1. Cl₂Mg₂S in R-3m: HSE calculated energy band gap 5.17 eV
2. Be₂S₄Si in I-4: HSE calculated energy band gap 3.54 eV
3. CeAs in Fm-3m: GGA-PBE calculated energy band gap 0.00 eV
4. PbBr₂ (plumbous bromide) in P-3m1: DD-RSH-CAM with spin-orbit coupling calculated energy band gap 3.54 eV; vs measured: PbBr2 (Pnma): band gap = 4.1 eV (8 K, two-photon excitation spectroscopy)
5. BaCdO₃Zn in C2/m: r²SCAN calculated energy band gap 1.35 eV
6. F₅NaPdRb₂ in I4mm: r²SCAN calculated energy band gap 1.67 eV
7. InNi₂Ti₂ in P4/mbm: r²SCAN calculated energy band gap 0.00 eV
8. PbCd2Br6 in R-3m: DD-RSH-CAM with spin-orbit coupling calculated energy band gap 4.07 eV
9. HfLa₂Se₅ in Pnma: HSE calculated energy band gap 1.43 eV
10. NiO₄Pd in P2/c: HSE calculated energy band gap 2.41 eV
11. SrLaAlO₄ (lanthanum strontium aluminate) in Cmcm: DD-r2SCANH with spin-orbit coupling calculated energy band gap 5.64 eV
12. KLuSnO4 in Pmc21: HSE calculated energy band gap 4.17 eV
13. BaCu4Se3 in R-3m: HSE calculated energy band gap 0.60 eV
14. AcF₂OTl in P4/nmm: HSE calculated energy band gap 3.26 eV
15. CaAl2ThO6 in Pmn21: DD-r2SCANH with spin-orbit coupling calculated energy band gap 7.94 eV
16. Cd(OH)₂·2H₂O in C2/m: r2SCAN+rVV10 calculated energy band gap 3.59 eV